When Ti8CrB18 (space group No. 191) is calculated with DFT (r2SCAN), the bulk modulus B is 254 GPa.
We ran DFT (r2SCAN) on Ni12Cu2Al13Ge2(1 1 2) surface (space group No. 83) (spin-paired calculation) and found that its surface formation energy is 1.67 J/m2.
We ran G0W0 from r²SCAN on TlAl3(BO3)4 (space group No. 155) and found that its quasi-particle gap from single-shot GW is 4.29 eV.
We ran DFT (r2SCAN) on Sc2AlN3 (space group No. 12) and found that its calculated bandgap is 1.39 eV.
When Al2Ge9 (space group No. 51) is calculated with DFT (r2SCAN), the heat of formation is 0.08 eV/atom.
When GaSiTe(0001) surface (space group No. 186) is calculated with r²SCAN+D4, the surface formation energy is 0.11 J/m2.
We ran DFT (r2SCAN) on In7SnGe7BO28 (space group No. 1) and found that its ρ is 5.71 g/cm^3 and its cohesive energy (E_coh) is 4.83 eV/atom.
When O3-CoO2 is calculated with r²SCAN+U+rVV10, the energy barrier for interlayer sliding is 1.51 meV Å⁻² and the interlayer sliding barrier (at the harder gap if there are two) is 1.51 meV Å⁻².
When Ag2BiBrClF3(0 1 3) surface (space group No. 2) is calculated with DFT (r2SCAN), the ionization energy is 5.80 eV.
When ThW6S8 (space group No. 148) is calculated with DFT (r2SCAN), the heat of formation is -0.86 eV/atom.
We ran r²SCAN+rVV10 on Sr2Hf3Zn7 (space group No. 166) and found that its atomic volume is 22.3 Å³ per atom.
We ran DFT (r2SCAN) on an interstitial hydrogen atom (H_i) in PrB6 (space group No. 221) (remark: 4f moments left out) and found that its binding energy of a single interstitial H atom is -1.58 eV, its excess volume of the cell with one added H atom over the pristine cell is 3.4 Å^3 and its M_tot(host cell + one H atom) − M_tot(host cell) is 0.00 μ_B.
When Ca6(BrO)2(O2)5 (space group No. 2) is calculated with G0W0 from r²SCAN, the quasi-particle gap from single-shot GW is 4.45 eV.
When wurtzite-derived Zn2SbN3 (space group Cmc21) is calculated with hybrid DFT (HSE06), the calculated E_g^dir is 1.51 eV and the calculated fundamental gap including spin–orbit effects is 1.51 eV. In experiments on Zn2SbN3 (alloy, P63mc), the band gap is 1.55 eV (film, 4.25 K, near-band-edge photoluminescence).
We ran DFT (r2SCAN) on NaPtRhO4 (space group No. 10) (spin-paired calculation) and found that its heat of formation is -1.03 eV/atom.
We ran DFT (r2SCAN) on Be8(SeO5)(SeO4)7 (space group No. 1) and found that its net spin moment is 0.00 Bohr magnetons per atom.
When CaY2Al6 (space group No. 141) is calculated with DFT (r2SCAN), the bulk modulus B is 77 GPa.
We ran hybrid DFT (HSE06) on Hf5O9S (space group No. 14) and found that its calculated E_g^dir is 3.18 eV.
When a neutral niobium vacancy (V_Nb) in Y4HfNb2O12 (space group No. 12) is calculated with DFT (r2SCAN), the vacancy-induced change in total magnetic moment is 1 μ_B.
When Sc5PdGe2 (space group No. 63) is calculated with DFT (r2SCAN), the net spin moment is 0.00 Bohr magnetons per atom.
When Y3Sb5O12 (space group No. 217) is calculated with hybrid DFT (HSE06), the net spin moment is 0.00 Bohr magnetons per atom.
When Mn4VN5 (space group No. 129) is calculated with DFT (r2SCAN), the ρ is 6.20 g/cm^3, the energy relative to the most stable decomposition products is 35 meV/atom, the cohesive energy (E_coh) is 4.86 eV/atom and the density of states at the Fermi level is 0.35 per eV per atom.
When Tl2ZnCl4(1 0 1) surface (space group No. 62) is calculated with r²SCAN+rVV10, the surface formation energy is 0.23 J/m2.
We ran hybrid DFT (HSE06) on half-Heusler HfCoSb (space group F-43m) and found that its calculated bandgap is 1.50 eV.
When BaCuAs (space group No. 198) is calculated with revTPSS, the atomic volume is 24.5 Å³ per atom.
We ran DFT (r2SCAN) on PbO2(0001) surface (space group No. 166) and found that its surface formation energy is 0.17 J/m2.
We ran r²SCAN+rVV10 on Hf5Ti11O32 (space group No. 119) and found that its atomic volume is 12.1 Å³ per atom.
We ran DFT (r2SCAN) on the (100) surface of Sc2Rh3Al9 (space group C2/c) and found that its surface formation energy is 1.89 J/m2.
When Ga2HfSe4 (space group No. 160) is calculated with DFT (r2SCAN), the shear modulus is 16 GPa and the elastic modulus is 40 GPa.
When NaGa2Hf2N5 (space group No. 186) is calculated with DFT (r2SCAN), the bulk modulus B is 155 GPa.
When BaLaScIrSiO3 (space group No. 129) is calculated with DFT (r2SCAN), the heat of formation is -2.72 eV/atom.
When PtSi2(1 1 1) surface (space group No. 225) (sites: 2) is calculated with RPA, on RPBE's structures, the ΔE_H* (RPA) is -0.29 eV, the E_ads^RPA(CO) is 0.18 eV and the atomic hydrogen adsorption energy minus CO adsorption energy within the random-phase approximation (RPA) is -0.47 eV.